Al1 As1 Ga1 N1 (space group R3m)
functional: DFT-PBEsol
cell volume per atom: 16.3 Å³/atom

wurtzite beryllium sulphide (space group P6$_{3}$mc)
functional: SCAN0
cell volume per atom: 14.2 Å³/atom

Ca3Cu2Zn2P4 (space group P-3m1)
functional: HISS
cell volume per atom: 18.8 Å³/atom
expt.: volume = 18.71 Å³/atom (diffraction)

B6 Mo2 W1 (space group R-3m)
functional: HISS
cell volume per atom: 8.6 Å³/atom

Ca2 Mg1 Se3 (space group Immm)
functional: DFT-r2SCAN
cell volume per atom: 24.3 Å³/atom

Cd1 Mg2 S2 Se4 Zn3 (space group P1)
functional: DFT-HSE06
cell volume per atom: 23.9 Å³/atom

Au1 Ta4 (space group I4/m)
functional: r2SCAN+SOC
cell volume per atom: 17.8 Å³/atom

As2 Se1 Y3 (space group C2/m)
functional: DFT (LDA)
cell volume per atom: 23.0 Å³/atom

Zr2Se (space group P63/mmc), +1.5% biaxial strain in the (11-20) plane
functional: TM
cell volume per atom: 21.9 Å³/atom
expt.: unstrained Zr2Se (Pnnm): volume = 19.98 Å³/atom (diffraction)

Hf2ZnN (space group R-3m)
functional: DFT-PBEsol
cell volume per atom: 15.1 Å³/atom

Zr4TeSe7 (space group P3m1)
functional: rVV10
cell volume per atom: 26.9 Å³/atom

Cd1 Hg3 S3 Te1 (space group R3m)
functional: WC
cell volume per atom: 27.5 Å³/atom

TiSe2 (space group P63mc), +1.6% biaxial strain in the (0001) plane
functional: rVV10
cell volume per atom: 23.3 Å³/atom
expt.: unstrained TiSe2 (P-3m1): volume = 21.60 Å³/atom (diffraction)

SeO$_{2}$ (selenium(IV) oxide) (space group Aea2)
functional: r2SCAN+D3(BJ)
remark: doubtful
cell volume per atom: 16.1 Å³/atom
expt.: SeO2 (P42/mbc): volume = 14.65 Å³/atom (173 K, diffraction)

S1 Si1 Te1 (space group R-3m)
functional: vdW-DF3-opt2
cell volume per atom: 22.5 Å³/atom

C5 Cr1 Si2 W2 (space group P3m1)
functional: DFT-HSE06
cell volume per atom: 11.5 Å³/atom